DFT results

[vdW-DF2] PbF2 (space group Fm-3m): elastic constant C33 = 98.1 GPa, elastic constant C44 = 20.0 GPa, elastic constant C66 = 20.0 GPa [experimental value: C44 20.84 GPa (single crystal, single-crystal elastic measurement)]
[rVV10] rock salt vanadium nitride: elastic constant C33 = 521 GPa, elastic constant C44 = 118 GPa, elastic constant C66 = 118 GPa [experimental value: VN (cubic, Fm-3m): C44 138 GPa (epitaxial single-crystal film on MgO(001), 1.2 um thick, SAW velocity directional variation)]
[vdW-DF-cx] filled skutterudite CeOs4P12: elastic constant C33 = 358 GPa, elastic constant C44 = 119 GPa, elastic constant C66 = 119 GPa
[BEEF-vdW] hcp Mg (space group P63/mmc): elastic constant C33 = 61.5 GPa, elastic constant C44 = 17.3 GPa, elastic constant C66 = 17.9 GPa [experimental value: C33 61.7 GPa (hcp, single crystal, 298 K), C44 16.4 GPa (hcp, single crystal), C66 16.8 GPa (hcp, single crystal, from (c11-c12)/2)]
[AM05] chalcopyrite zinc tin arsenide: elastic constant C33 = 89.4 GPa, elastic constant C44 = 43.3 GPa, elastic constant C66 = 43.4 GPa
[r2SCANh] dwornikite (NiSO4·H2O): elastic constant C33 = 101 GPa, elastic constant C44 = 36.6 GPa, elastic constant C66 = 27.3 GPa
[r2SCANh] tetragonal EuGe3Ir (space group I4mm, tetragonal): elastic constant C33 = 182 GPa, elastic constant C44 = 46.8 GPa, elastic constant C66 = 48.7 GPa
[r2SCAN+U] delafossite palladium cobaltate (space group R-3m, rhombohedral): elastic constant C33 = 617 GPa, elastic constant C44 = 60.5 GPa, elastic constant C66 = 110 GPa
[vdW-DF2] rhombohedral bismuth: elastic constant C33 = 19.4 GPa, elastic constant C44 = 6.5 GPa, elastic constant C66 = 17.9 GPa [experimental value: C33 38.1 GPa (single crystal, 300 K), C44 10.8 GPa (single crystal), C66 17.65 GPa (trigonal, single crystal)]
[HSE06] tetragonal molybdenum disilicide: elastic constant C33 = 556 GPa, elastic constant C44 = 222 GPa, elastic constant C66 = 211 GPa [experimental value: C33 514.5 GPa, C44 204.2 GPa, C66 193.6 GPa]
[r2SCANh] B1 calcium oxide: elastic constant C33 = 236 GPa, elastic constant C44 = 80.9 GPa, elastic constant C66 = 80.9 GPa [experimental value: C44 80.6 GPa (lime, single crystal, 298 K)]
[r2SCAN+D3] tetragonal hafnium germanate (space group I41/a, tetragonal): elastic constant C33 = 352 GPa, elastic constant C44 = 86.5 GPa, elastic constant C66 = 114 GPa
[PBEsol] zirconium nickel tin half-Heusler: elastic constant C33 = 259 GPa, elastic constant C44 = 72.4 GPa, elastic constant C66 = 72.4 GPa
[r2SCAN+D4] half-Heusler ErPdSb: elastic constant C33 = 163 GPa, elastic constant C44 = 55.3 GPa, elastic constant C66 = 55.3 GPa
[optB88-vdW] tetragonal Br5CsPb2: elastic constant C33 = 20.7 GPa, elastic constant C44 = 10.7 GPa, elastic constant C66 = 17.2 GPa
[r2SCAN] K2NiF4-type distrontium ruthenate: elastic constant C33 = 252 GPa, elastic constant C44 = 64.7 GPa, elastic constant C66 = 58.1 GPa [experimental value: C33 257.2 GPa (tetragonal layered perovskite, single crystal, 4 K, resonant ultrasound spectroscopy), C44 65.7 GPa (300 K, resonant ultrasound spectroscopy), C66 65.5 GPa (tetragonal layered perovskite, single crystal, 4 K, resonant ultrasound spectroscopy)]